orthorhombic RbCrZrF<sub>7</sub> (Amm2) by r²SCAN+U => maximum local moment m<sub>max</sub> 3.21 μB, magnetic polarization J 0.00 T, energy advantage of parallel spin alignment over the best alternative arrangement -8 meV per magnetic atom
monoclinic SrFe(SO<sub>4</sub>)<sub>2</sub> (C2/m) by r²SCAN+U => maximum local moment m<sub>max</sub> 3.45 μB, magnetic polarization J 0.00 T, energy advantage of parallel spin alignment over the best alternative arrangement -1 meV per magnetic atom
monoclinic BiHgO<sub>2</sub>I (P2<sub>1</sub>/m) by HSE06 => theoretical energy band gap 2.83 eV
trigonal ordered Rb<sub>1.5</sub>Na<sub>0.5</sub>BeF<sub>4</sub> (P-3m1) by HSE06 => volume 15.6 Å3/atom; vs measured: volume 15.75 Å³/atom (diffraction)
hexagonal BaGaSn (P6<sub>3</sub>/mmc) by r2SCAN => volume 31.9 Å3/atom
hexagonal rubidium cobalt trichloride (P6<sub>3</sub>/mmc) by r²SCAN+rVV10 => density 3.42 g/cm^3, energy above the lowest-energy combination of other phases -22 meV atom⁻¹, cohesive energy (E<sub>coh</sub>) 3.56 eV per atom
tetragonal TiHg (P4/nmm) by r2SCAN => magnetic moment 0.00 μB/atom
trigonal CeMg<sub>2</sub>Ge<sub>2</sub> (P-3m1) by PBE => magnetic moment 0.00 μB/atom